| formula | symmetry | expt. | functional | bulk modulus [GPa] |
|---|---|---|---|---|
| pyrophanite (MnTiO3) | R-3 | bulk modulus = 170 GPa | r²SCAN | 178 |
| Al₃₅As₃₆Ge | P3̄m1 | - | r²SCAN | 92 |